Computed values

Experiment gives unstrained In2Se4Zn (I-4) a volume of 26.60 Å³/atom (diffraction). In2Se4Zn (space group Aem2) (-1.2% equibiaxial strain in (001)) was studied in DFT (PBEsol), where its V/N equals 26.2 Å³/atom.

beta-Mn2O7V2 (space group C2/m) (uniaxial strain ε = +1.2% along [010]) was studied in SCAN, where its magnetization M equals 0.91 μ_B/atom.

ordered Hf0.25Ti0.75O2 (space group Cmmm) was studied in GFN1-xTB (tight binding) (remark: doubtful), where its CBM effective mass equals 1.40 m_e.

O4PbSi (space group Cmmm) was studied in DFT-LDA, where its density equals 7.828 g/cm3, its avg. NN distance r_NN equals 1.844 Å, its a-axis length equals 6.414 Å, its b equals 6.565 Å, its unit-cell edge length c equals 3.015 Å and its average Si-site bond length (6 nearest neighbors) equals 1.830 Å.

Experiment gives unstrained SiV3 (Pm-3n) a density of 5.7 g/cm³ (298 K). Within DFT (PBEsol), A15 SiV3 (+1% equibiaxial strain in (001)) is found to have a density of 5.921 g/cm3, an avg. NN distance r_NN of 2.373 Å, a shortest Si–neighbor distance in the first coordination shell of 2.593 Å, a distance from Si to its farthest first-shell neighbor of 2.615 Å and an out-of-plane strain normal to (001) of -1.134 %.

ordered Co2Ge0.5Sn0.5 (space group P-6m2) (under 7.5 GPa pressure) was studied in r2SCAN meta-GGA, where its a-axis length equals 4.057 Å, its unit-cell edge length c equals 4.996 Å, its density equals 9.956 g/cm3, its avg. NN distance r_NN equals 2.365 Å and its average distance from the Co site to its first coordination shell equals 2.592 Å.

Within r2SCAN meta-GGA, C3Si2Ta (space group P3m1) is found to have a mean density of states in a window of roughly ±0.4 eV centred on E_F of 0.190 states/eV per atom.

ordered BaHg0.5Zn0.5O2 (space group P4/mmm) (under biaxial strain of +2% in the (001) plane, other dimensions fixed) was studied in MACE-MPA-0 (machine-learned potential), where its strain energy equals 6.861 meV atom⁻¹ and its avg. in-plane stress (+ = tension) equals 2.697 GPa.

Within rev-vdW-DF2, Hg3K2Pb2S8 (space group C2) is found to have a CBM effective mass of 0.49 m_e.

Within DFT-LDA, ordered ScIn0.5Ga0.5S3 (space group Cm) (-1% equibiaxial strain in (001)) (remark: doubtful) is found to have a CBM effective mass of 0.54 m_e.

Within r²SCAN+D3(BJ)-ATM, AlBa2O6Ta (space group P4/mmm) is found to have a VRH shear modulus G of 119.2 GPa, a modulus of elasticity (Hill average) of 291.9 GPa, an elastic stiffness c11 of 346.6 GPa, an elastic stiffness c12 of 111.8 GPa and an elastic stiffness c13 of 111.9 GPa.

Within vdW-DF-cx, PbSi9 (space group I-4m2) (remark: doubtful: it includes the strain energy of another functional's geometry) is found to have an E_f of 0.16 eV per atom.

O9Pb3SnTi2 (space group Pm) was studied in r²SCAN0, where its calculated band gap equals 4.51 eV.

CoNiSi4 (space group R-3m) was studied in SevenNet-0 (machine-learned potential), where its V/N equals 13.1 Å³/atom.

Within DFT (PBE), In2Ga5As7 (space group P1) (-1.2% biaxial strain in the (100) plane) (remark: doubtful: it relaxed to a cell whose proportions differ from the given one's by over 8%) is found to have a strain energy of 2.826 meV atom⁻¹ and an avg. in-plane stress (+ = tension) of -1.446 GPa.

CHf2N2Ti (space group P3m1) was studied in SevenNet-l3i5 (machine-learned potential), where its E_f equals -1.53 eV per atom.

Within MACE-MPA-0 (machine-learned potential), EuGe2-type BaSi2 (shear strain of +4.5% between the [11-20] and [0001] directions) is found to have a strain energy of 7.210 meV atom⁻¹ and a τ of 2.008 GPa.

ordered Ge1.5Si1.5N4 (space group R3) (at the lattice parameters of Zr3Si3N8) was studied in DFT (PBEsol) (remark: doubtful), where its mean electronic dielectric constant ε_∞ equals 7.500 and its static refractive index n(0) averaged over directions equals 2.739.

O5Ta2 (space group I4/mmm) was studied in DFT (PBE) (remark: without LO-TO splitting), where its highest-frequency Γ mode without LO–TO splitting equals 1021 1/cm.

Ga2BAs3 (space group Imm2) was studied in PET-MAD-S 1.6 (machine-learned potential), where its V/N equals 19.3 Å³/atom.

Within DFT (PBEsol), Co2RuTa (space group P4/mmm) (shear strain of +1.8% between the [110] and [001] directions) is found to have a mean density of states in a window of roughly ±0.2 eV centred on E_F of 1.072 states/eV per atom and an average electron speed at the Fermi level of 3.127 10⁵ m/s.

Within PET-OMat-S (machine-learned potential), MnGaTe2I (space group P2/m) is found to have a V/N of 31.6 Å³/atom.

Within PET-OMAD-S+D3(BJ) (machine-learned potential), B2Ir2Zn (space group I4/mmm) (remark: without LO-TO splitting) is found to have a highest-frequency Γ mode without LO–TO splitting of 717 1/cm.

In the lab, unstrained GeNi2O4 (cubic, Fd-3m) shows an ordered moment of 2.2 μB (for Ni, 4.2 K). Within mBJ, spinel GeNi2O4 (+0.75% equibiaxial strain in (001)) is found to have a hole effective mass (harmonic mean over directions) of 1.918 m_e and a highest spin moment of any atom of 1.781 Bohr magnetons.

Within revPBE, MnSi2 (space group I4/mmm) (remark: doubtful: it includes the strain energy of another functional's geometry) is found to have a ΔE relative to I4/mcm of -80.79 meV atom⁻¹.

MgSnAs2 (space group R3m) (-3% uniaxial strain along [0001]) was studied in DFT (PBE) (remark: doubtful), where its mean density of states in a window of roughly ±0.2 eV centred on E_F equals 0.071 states/eV per atom.

CsF6FeSc (space group Imma) was studied in PBE+U, where its E_f equals -3.50 eV per atom.

N7NbTi6 (space group R-3m) (uniaxial strain ε = -1.5% along [0001]) was studied in DFT (PBE), where its ⟨ε_⊥⟩ equals 0.432 %.

rhombohedral Ba2BiO6Ta was studied in DFT (PBEsol) (remark: doubtful: it includes the strain energy of another functional's geometry), where its E_f equals -2.58 eV per atom.

Within DFT (PBEsol), FeGe2 (space group Fmmm) (under biaxial strain of +2% in the (110) plane, other dimensions fixed) is found to have an avg. NN distance r_NN of 2.528 Å, a shortest Fe–neighbor distance in the first coordination shell of 2.490 Å and a distance from Fe to its farthest first-shell neighbor of 2.561 Å.

A sheet of RuPO3 was studied in WC (remark: doubtful), where its WF equals 5.29 eV.

CaO4Zn3 (space group I-42m) (uniaxial strain ε = +0.5% along [100]) was studied in PET-OMat-S+D3(BJ) (machine-learned potential), where its V/N equals 13.2 Å³/atom.